DFT results

compound; symmetry; functional; result; measured
Ni2ZrSn; Fm-3m; r2SCAN0; Debye temperature 357 K; Debye temperature = 318 K (Heusler)
iron pyrite (FeS2); -; r2SCAN+rVV10; binding energy per atom relative to free atoms 4.26 eV per atom; cohesive energy = 1152.1 kJ/mol (298 K)
hcp Y; P63/mmc; SCAN; spin moment per Y atom 0.40 μ_B; -
Fe3Al2Si4; Cmcm, no. 63; r2SCAN+rVV10; formation energy from the elements -0.27 eV per atom; -
BiTeCl; P6_3mc, no. 186; LDA; formation energy from the elements -0.65 eV per atom; formation enthalpy = -165 kJ/mol (give or take 0.023, at 298 K, from vapour pressures)
Mn15Si26; I-42d; RPBE; spin moment per Mn atom 0.17 μ_B; -
NaTl-type LiIn; -; r2SCAN+rVV10; "elastic stiffness constant C33 51.7 GPa; elastic stiffness constant C44 39.3 GPa; elastic stiffness constant C66 39.3 GPa"; C44 = 26.66 GPa (single crystal, 293 K, ultrasonic)
trirutile-type NiTa2O6; -; r²SCAN; formation energy from the elements -2.69 eV per atom; -